DFT results

With HSE06, we obtain for an isolated sheet of BP (P6₃/mmc) (2L) a calculated lowest direct band-gap energy E_dir of 0.838 eV. Experiment gives BP (F-43m) a smallest direct gap of 4.25 eV (film, photo- and electroreflectance).